According to DFT (r2SCAN), orthorhombic CaTiO3 (space group Pnma) has an elastic Debye temperature of 781.4 K. Experimentally, CaTiO3 (Pnma) has a Debye temperature of 750 K (perovskite, from elastic constants, from room-temperature mean sound velocity).

According to DFT (r2SCAN), SrPbCr₂O₈ (space group I4̄m2, no. 119) has an elastic Debye temperature of 260.7 K.

At the DFT (r2SCAN) level, TaPt2Ni (space group Pmmn) shows an elastic Debye temperature of 322.3 K.

At the DFT (r2SCAN) level, B2 TiCo (space group Pm-3m) shows an elastic Debye temperature of 508.1 K. Experiment gives it a Debye temperature of 400 K (from elastic constants, quoted from Siethoff).

At the DFT (r2SCAN) level, CaYCo₂Ga (space group Imm2, no. 44) shows an elastic Debye temperature of 313.3 K.

At the HSE12 level, HfTiNbSn (space group P4mm) shows an elastic Debye temperature of 315.5 K.

According to DFT-PBEsol, Ga₄PAsSb₂ (space group Amm2, no. 38) has an elastic Debye temperature of 294.8 K.

According to DFT-PBEsol, InNi₂Al (space group P4/mmm, no. 123) has an elastic Debye temperature of 384.8 K.

According to DFT-PBEsol, TaRu₃ (space group I4/mmm, no. 139) (on the lattice of TaAl3) has an elastic Debye temperature of 372.9 K.

At the DFT (r2SCAN) level, Al₄GeSb₂Se (space group I4̄2m, no. 121) shows an elastic Debye temperature of 323.8 K.

According to DFT (r2SCAN), zinc blende cadmium sulphide has an elastic Debye temperature of 217.9 K. Experiment gives CdS (wurtzite, P63mc) a Debye temperature of 219.32 K (from elastic constants).

At the optB88-vdW level, orthorhombic palladium monosilicide shows an elastic Debye temperature of 368.0 K.

At the DFT-PBEsol level, NaRhS₂ (space group R3̄m, no. 166) shows an elastic Debye temperature of 361.4 K.

At the DFT (r2SCAN) level, Bi₂CN₂O₂ (space group P3̄m1, no. 164) shows an elastic Debye temperature of 247.7 K.

According to DFT (r2SCAN), Sr₂MgHg₃ (space group Cm, no. 8) has an elastic Debye temperature of 132.8 K.

According to DFT-PBEsol, Nb₄Ru₅Cu (space group C2/m, no. 12) has an elastic Debye temperature of 383.4 K.

At the DFT (r2SCAN) level, Zr₂Ti₂Hg (space group Cmmm, no. 65) shows an elastic Debye temperature of 271.6 K.

At the DFT (r2SCAN) level, Sc₂AlSb (space group Cmcm, no. 63) (on the lattice of Sc2SnSb) shows an elastic Debye temperature of 331.5 K.

At the DFT-PBEsol level, Lu₅BiS₄ (space group Immm, no. 71) shows an elastic Debye temperature of 255.5 K.

According to PET-OMat-S (machine-learned potential), ScTi₂VO₆ (space group R3, no. 146) (R3 order with 88% unlike pairs) has an elastic Debye temperature of 603.5 K.

At the DFT (r2SCAN) level, LaIrGaSi (space group Cmcm, no. 63) shows an elastic Debye temperature of 247.9 K.

At the PET-OMat-S (machine-learned potential) level, TiPdGe (space group P6̄m2, no. 187) shows an elastic Debye temperature of 358.2 K.

According to DFT (r2SCAN), molybdenum monocarbide (space group P6̄m2, no. 187) (on the lattice of VC) has an elastic Debye temperature of 917.2 K. In experiments on unstrained MoC (phase not stated), the Debye temperature is 620 K.

At the DFT-PBEsol level, SrMnSO₆ (space group P312, no. 149) shows an elastic Debye temperature of 559.3 K.

At the hybrid DFT (HSE06) level, BaPbHgO₂Cl₂ (space group Cm, no. 8) shows an elastic Debye temperature of 166.1 K.

According to DFT-PBEsol, yttrium niobate (space group I4₁/amd, no. 141) has an elastic Debye temperature of 413.4 K.

According to DFT-PBEsol, V₂Ir (space group I4/mmm, no. 139) has an elastic Debye temperature of 395.1 K.

At the HSEsol level, Hf₃Ga₃Al₂ (space group Pmmm, no. 47) shows an elastic Debye temperature of 372.1 K.

According to DFT-PBEsol, HfMnRhCo (space group F4̄3m, no. 216) has an elastic Debye temperature of 315.7 K.

At the DFT (r2SCAN) level, FeCo₂Pb (space group Fm3̄m, no. 225) shows an elastic Debye temperature of 315.1 K.

At the DFT (r2SCAN) level, Heusler Co₂MnGa shows an elastic Debye temperature of 497.0 K. Experiment gives it a Debye temperature of 360 K (L21 full Heusler, single crystal, calorimetric, specific heat).

At the DFT-PBEsol level, Mo₄Mn₅CrFe₂ (space group C2/m, no. 12) shows an elastic Debye temperature of 553.9 K.